Simulation summary

## Pd₃NiSi₈ in Pmmm, #47
GGA-PBE results
cell volume per atom: 16 Å^3/atom

## AgBPb in P6₃/mmc, #194
rSCAN results
remark: doubtful: it includes the strain energy of another functional's geometry
ΔE_f: 1.1 eV atom⁻¹

## TiNb₃Al₂C₂ in P-3m1, #164, biaxial ε_∥ = -2%, (0001) plane
PET-OMAD-S (machine-learned potential) results
cell volume per atom: 14 Å^3/atom

## SbSeS in C2/m, #12, at 0.5 GPa
PBE+D3(BJ) results
theoretical direct band gap: 0.866 eV

## In₄GaP₅ in Imm2, #44
GGA-PBEsol results
theoretical direct band gap: 0.684 eV
experiment: Ga0.2In0.8P (alloy, F-43m): band gap 1.54 eV (single crystal, 300 K, direct, absorption)

## Hf₄Ni₃P₈ in P-4m2, #115
SevenNet-l3i5 (machine-learned potential) results
remark: without LO-TO splitting
highest-frequency Γ mode without LO–TO splitting: 362 cm^-1

## LaMnO3 in Pm-3m
GGA-PBE results
density of states within about 0.2 eV of the Fermi energy: 0.232 states/eV per atom
DOS spin polarization near E_F: -22.83 %
largest on-site spin moment: 2.971 μ_B
experiment: LaMnO3 (orthorhombic, Pnma): ordered moment 3.7 μB (for Mn, 4.2 K)

## Ga₃AlN₄ in Pm, #6
PBE+D3 results
hole effective mass (harmonic mean over directions): 0.478 m_0

## SiSn in P-6m2
HSE results
remark: doubtful: the step to a band edge, which was taken from another method's bands, may not hold here
theoretical direct band gap: 0.587 eV

## W₃MoS₂Se₆ in Pm, #6, +1.5% [010] uniaxial strain
LDA results
elastic strain energy: 2.614 meV atom⁻¹
uniaxial stress (tension positive): 2.841 GPa

## marcasite-type nickel diarsenide, +3.6% [010] uniaxial strain
PET-OMat-S (machine-learned potential) results
remark: without LO-TO splitting
highest-frequency Γ mode without LO–TO splitting: 266 cm^-1

## Co₂Ni₂SiGe₃ in Pm, #6, biaxial ε_∥ = +1.6%, (001) plane
GGA-PBEsol results
density of states within about 0.2 eV of the Fermi energy: 0.383 states/eV per atom
elastic strain energy: 5.393 meV atom⁻¹
⟨σ_∥⟩ (tension positive): 4.316 GPa

## aluminum antimonide (AlSb), biaxial ε_∥ = -1.2%, (111) plane
PET-OMAD-S (machine-learned potential) results
elastic strain energy: 2.908 meV atom⁻¹
⟨σ_∥⟩ (tension positive): -1.371 GPa

## rock-salt NdSe in Fm-3m
r²SCAN results
cell volume per atom: 27 Å^3/atom
experiment: volume 25.40 Å³/atom (diffraction)

## PtSeTe in P3m1, #156
optB88-vdW results
elastic constant C13: 28.78 GPa
elastic constant C33: 43.06 GPa
elastic constant C44: 17.69 GPa
ν (Hill average): 0.287
v_L (polycrystal): 2.936 km/s
transverse elastic wave velocity in the polycrystal: 1.604 km/s

## alpha-cesium antimony chloride in P321, #150, biaxial ε_∥ = -0.75%, (11-20) plane
GGA-PBE results
relative change in the (11-20) interplanar spacing: 0.665 %